* InO(NO3) (Pcca, orthorhombic): HSE06 calculated smallest direct gap 3.29 eV
* BeCo2O4 (Pnma, orthorhombic): HSE06 calculated smallest direct gap 3.71 eV
* CsSrBr3 (Pnma): HSE06 calculated smallest direct gap 5.88 eV
* CoMnSbO6 (C2, monoclinic): r2SCAN+U calculated smallest direct gap 1.09 eV
* RbInBr2 (I41/amd, tetragonal): HSE06 calculated smallest direct gap 3.06 eV
* Cs2TlYF6 (Fm-3m, cubic): HSE06 calculated smallest direct gap 6.30 eV
* NbIO6 (R-3, rhombohedral): HSE06 calculated smallest direct gap 3.61 eV
* CsPdBr3 (P21/c): HSE06 calculated smallest direct gap 2.51 eV
* CuAu-I Ga0.5Al0.5As: HSE06 calculated smallest direct gap 1.97 eV
* AlHO (P213, cubic): HSE06 calculated smallest direct gap 6.84 eV
* Ag3IBr2 (Immm, orthorhombic): r2SCAN calculated smallest direct gap 1.85 eV
* LiTl3Cl6 (Fm-3m, cubic): HSE06 calculated smallest direct gap 2.95 eV
* Ba2ScGaO5 (Imma, orthorhombic): LDA calculated smallest direct gap 2.87 eV
* Sr3GaP3 (Cmce, orthorhombic): HSE06 calculated smallest direct gap 1.38 eV
* spinel Y2CdSe4 (Fd-3m): HSE06 calculated smallest direct gap 1.49 eV
* PbThI6 (P-31c, trigonal): r2SCAN+rVV10 calculated smallest direct gap 2.86 eV
* Tl2BiCu3Se4 (P-1, triclinic): HSE06 calculated smallest direct gap 0.76 eV
* RbGeBr3 (Pna21): HSE06 calculated smallest direct gap 2.52 eV
* zircon dysprosium vanadate: PBEsol (remark: 4f levels left out) calculated smallest direct gap 2.93 eV [experimental value: band gap = 3.65 eV (powder, diffuse reflectance)]
* NaTaO2 (P63/mmc, hexagonal): HSE06 calculated smallest direct gap 2.38 eV
* Li2MgGeSe4 (Pmn21, orthorhombic): HSE06 calculated smallest direct gap 2.88 eV
* Ba2CaTeO6 (Fm-3m): r2SCAN calculated smallest direct gap 4.17 eV
* NaZnAlF6 (Imma, orthorhombic): r2SCAN calculated smallest direct gap 5.72 eV
* calcium metasilicate perovskite (I4/mcm, tetragonal): r2SCAN calculated smallest direct gap 5.01 eV
* Zr3Sn8O22 (P21, monoclinic): HSE06 calculated smallest direct gap 4.17 eV
* SmSI-type hafnium nitride chloride: HSE06 calculated smallest direct gap 3.63 eV [experimental value: smallest direct gap = 4.0 eV (powder, optical spectroscopy)]
* MgBe2N2 (P-3m1, trigonal): HSE06 calculated smallest direct gap 6.56 eV
* sodium orthosilicate (P-421c, tetragonal): HSE06 calculated smallest direct gap 5.10 eV
* chalcopyrite LiGaTe2 (I-42d): HSE06 calculated smallest direct gap 2.64 eV [experimental value: band gap = 2.41 eV]
* RbKS (Pnma, orthorhombic): HSE06 calculated smallest direct gap 3.41 eV
* Ag2PtF6 (P-3, trigonal): r2SCAN calculated smallest direct gap 2.37 eV
* CsKS3 (Cmc21, orthorhombic): HSE06 calculated smallest direct gap 2.63 eV